First-principles data

rev-vdW-DF2 gives Sr2NbTiO6 in P4/mmm (+4.5% biaxial strain in the (100) plane) a volume of 13.7 Å³/atom. GGA-PBEsol predicts that CdVO2Se in P4/mmm has a density of states within about 0.2 eV of the Fermi level of 0.374 states/eV per atom, a spin polarisation near the Fermi level of 58.14 % and a largest spin moment on one atom of 0.598 μB. PBE0@PBE predicts that NaTlO in P6_3mc (under biaxial strain of +1% in the (0001) plane, other dimensions fixed) has a theoretical band gap of 2.44 eV. WC gives TiGeO4 in Pmmm (+1% uniaxial strain along [100]) a theoretical smallest direct gap of 1.183 eV. GGA-PBEsol gives α-lithium metaborate a lattice constant a of 5.847 Å, a lattice constant b of 4.368 Å, a lattice constant c of 6.405 Å, a density of 2.232 g/cm³, a mean distance to the nearest neighbour of 1.499 Å and a β of the conventional cell of 115.2 °. Measurements on it find a = 5.853, b = 4.346 Å (monoclinic, infinite BO2 chains, single crystal, P2_1/c setting, single-crystal XRD, on the paper's own axes) and a density of 2.18 g/cm³. GGA-PBE gives MnCoNiPb in F-43m a formation energy of 0.22 eV/atom. r²SCAN+D3(BJ) gives CdSnO2 in P4mm (remark: without LO-TO splitting) a highest zone-center phonon frequency of 501 cm-1. optB88-vdW gives VWC2 in Pmm2 (-4.5% (001) biaxial strain) a volume of 9.4 Å³/atom. GGA-PBE gives ordered Al0.625Ga0.375N in P-4 (under biaxial strain of -3.6% in the (100) plane, other dimensions fixed) a mean distance to the nearest neighbour of 1.870 Å, a shortest distance from Al to its first shell of neighbours of 1.856 Å and a longest distance from Al to its first shell of neighbours of 1.866 Å. GGA-PBE predicts that In2GaNAs2 in P3m1 (external pressure of 6 GPa) has a change in volume of -8.607 %. SevenNet-l3i5 (machine-learned potential) gives bixbyite aluminum(III) oxide in Ia-3 a volume of 9.0 Å³/atom. In experiments on Al2O3 (R-3c), the volume is 8.47 Å³/atom (diffraction). GGA-PBEsol gives YScTa2O8 in P2 (+0.5% (001) biaxial strain) a volume of 12.2 Å³/atom.